{"compound": "NbCo3", "space_group": "P63mc, No. 186", "method": "r²SCANh", "net magnetic moment μ [μ_B/atom]": 1.44, "expt.": "NbCo3 (C15, Fd-3m): saturation moment per atom 0.128 μB"}
{"compound": "Tl6SeI4", "space_group": "P4/mnc", "method": "SCAN", "a-axis lattice constant [Å]": 9.286, "c-axis lattice parameter [Å]": 9.766, "expt.": "a = 9.178, c = 9.675 Å (diffraction)"}
{"compound": "chalcopyrite ZnGeP2", "space_group": "I-42d, No. 122", "method": "r²SCAN-L", "ΔEf [eV/atom]": -0.27, "expt.": "formation enthalpy -96.7 kJ/mol"}
{"compound": "Ba2BiInS5", "space_group": "Cmc21, No. 36", "system": "geometry optimized at the r²SCAN+rVV10 level", "method": "LC-ωPBE", "calculated bandgap energy [eV]": 6.84, "expt.": "optical gap 1.55 eV (powder, 298 K, diffuse reflectance)"}
{"compound": "Cs", "space_group": "Im-3m", "method": "HSEsol", "net magnetic moment μ [μ_B/atom]": 0.00}
{"compound": "rutile TiO2", "space_group": "P42/mnm, No. 136", "method": "r²SCAN+D4", "orientation-averaged shear modulus G [GPa]": 121, "polycrystalline Young's modulus E [GPa]": 309, "isotropic Poisson's ratio": 0.283, "elastic stiffness constant C11 [GPa]": 294, "elastic stiffness constant C12 [GPa]": 204, "elastic stiffness constant C13 [GPa]": 167, "expt.": "shear modulus 113.1 GPa (rutile), Young's modulus 283 GPa (rutile, ceramic), Poisson's ratio 0.278 (rutile), C11 284.2 GPa (rutile, single crystal, 100 K), C12 175 GPa (single crystal, 300 K), C13 149.6 GPa (rutile, single crystal, 298 K, adiabatic)"}
{"compound": "tetragonal CeC2", "space_group": "I4/mmm", "method": "rev-vdW-DF2", "a-axis lattice constant [Å]": 3.747, "c-axis lattice parameter [Å]": 6.306, "expt.": "a = 3.878, c = 6.473 Å (tetragonal)"}
{"compound": "K3NaSn3Se8", "space_group": "P4/nbm, No. 125", "method": "r2SCAN meta-GGA", "mean atomic volume [Å³ per atom]": 31.2}